DFT results

| Crystal | Space group | System | Functional | Remark | Theoretical VBM–CBM gap [eV] | experiment |
|---|---|---|---|---|---|---|
| Ba4ZnHgAsP3 | P1, no. 1 | - | DFT (r2SCAN) | - | 0.68 | - |
| Y3Zn2Ga | - | film, in (110) orientation,, thickness ≈ 8 Å, Sn substituted for the outermost Ga | WC | - | 0.00 | - |
| Rb3AuSn4 | Pmmn | (100) surface, 7.1 Å film | DFT (r2SCAN) | - | 1.13 | - |
| YRh2Zn2 | P4/mbm | (100) surface, 7.2 Å film | hybrid DFT (HSE06) | - | 0.00 | - |
| Pb2RuBiO6 | P2_1/c, no. 14 | (001) surface, d_slab = 12.5 Å | DFT-PBEsol | not the ground state | 0.00 | - |
| Sc3Pd7 | C2/m | (100) surface, 14.1 Å film | hybrid DFT (HSE06) | - | 0.00 | - |
| Hf3TiS3Se5 | Pm, no. 6 | isolated sheet, 2L | HSE06+D3(BJ) | - | 0.96 | - |
| Mg3HfTiMnN6 | C2 | - | DFT (LDA) | - | 0.19 | - |
| CaAg2SnS4 | I-42m | (100) surface, 6.1 Å film | hybrid DFT (HSE06) | - | 2.61 | - |
| TiRh2 | Pnma, no. 62 | (001) surface, d_slab = 15.6 Å | hybrid DFT (HSE06) | - | 0.00 | - |
| Y4CTe2 | C2/m, no. 12 | (001) surface, d_slab = 21.8 Å | MS-PBEl | - | 0.00 | - |
| LaZnAl | Pnma, no. 62 | (001) surface, d_slab = 11.2 Å | HISS | - | 0.00 | - |
| gallium monosulfide | C2/m, no. 12 | isolated sheet, 2L | HSE06+D3(BJ) | - | 3.05 | GaS (beta-GaS, hexagonal layered, P63/mmc): band gap 2.44 eV (few layers, 10.3 nm, spectroscopic imaging ellipsometry) |
| ZrCoGe | P4/nmm, no. 129 | - | r2SCAN+rVV10 | - | 0.00 | - |
| BaCuBi | P-6m2, no. 187 | - | HISS | doubtful | 0.37 | - |
| RbLiSnBr3Cl3 | P1, no. 1 | - | AM05 | - | 2.00 | - |
| Li2PdBr6 | P-31m | - | DFT (r2SCAN) | - | 1.44 | - |
| IrRh4 | I4/m, no. 87 | (110) surface, d_slab = 12.7 Å | DFT (r2SCAN) | - | 0.00 | - |
| MgHgZn2Te2Se2 | P1, no. 1 | - | DFT (LDA) | - | 0.75 | - |
| ordered TiIn0.5Ga0.5 | P4/mmm, no. 123 | (110) surface, d_slab = 4.1 Å | r2SCAN+D3(BJ) | - | 0.00 | - |
| dialuminum triselenide | Imm2, no. 44 | (110) surface, d_slab = 7.3 Å | GW (G0W0@r2SCAN) | - | 4.52 | bulk Al2Se3 (wurtzite, P63mc): band gap 3.1 eV (298 K) |
| Ni6CoPt | P-6m2 | - | hybrid DFT (HSE06) | doubtful: the cell isn't fully relaxed | 0.00 | - |
| MgCuSb | P6_3mc, no. 186 | (10-10) surface, d_slab = 3.7 Å | MS0 | - | 0.00 | - |
| Ba2CaAu | R3m, no. 160 | - | HISS | - | 0.00 | - |